Simulation summary

Formula	Space group	System	experiment	Theory	Remark	Result
Ti<sub>3</sub>Nb<sub>2</sub>	No. 139	(001) slab, 7.3 Å film	-	DFT (r2SCAN)	-	mean distance to the closest neighbouring atom 2.808 angstrom; film thickness measured between the outermost atomic centers 5.729 angstrom; minimum nearest-neighbour distance 2.794 angstrom
AuSbO2	R-3m	-	-	hybrid DFT (HSE06)	-	calculated bandgap 0.82 eV
Hf<sub>3</sub>Te<sub>2</sub>	No. 139	Zn replacing Hf (10-fold site), 1 in 15	-	PET-OMat-S (machine-learned potential)	doubtful: it includes the strain energy of another functional's geometry	substitution energy E<sub>sub</sub> 0.74 eV
strontium tin oxide	No. 167	Pb replacing Sn, 1 in 8	undoped SrSnO3 (Pnma): band gap 3.88 eV (powder, optical absorption edge)	HSE12s	-	calculated maximum gap around the Fermi energy 3.326 eV; calculated gap between the highest occupied and lowest unoccupied levels 3.326 eV
HfGeO4	I41/a	(101) surface, 13.2 Å film	-	hybrid DFT (HSE06)	-	E<sub>surf</sub> 1.63 J/m²
hexagonal vanadium diboride	-	Ga replacing B, 1 in 16	-	DFT (r2SCAN)	-	unit-cell edge length a 3.051 angstrom; cell length c 3.053 angstrom; average distance from the dopant site to its 3 nearest neighbors 1.929 angstrom; relative variation of the volume per atom 5.851 %
Ti<sub>2</sub>NbAl<sub>3</sub>	No. 164	(11-20) slab, 4.5 Å film	-	DFT (LDA)	-	electronic density of states near the Fermi level (within about 0.2 eV) 1.108 states/eV per atom
Hf3TaS2Se6	P2/m	sheet, 1 layer	-	HSE06+D3(BJ)	doubtful: it includes the strain energy of another functional's geometry	ΔH<sub>f</sub> -1.26 eV per atom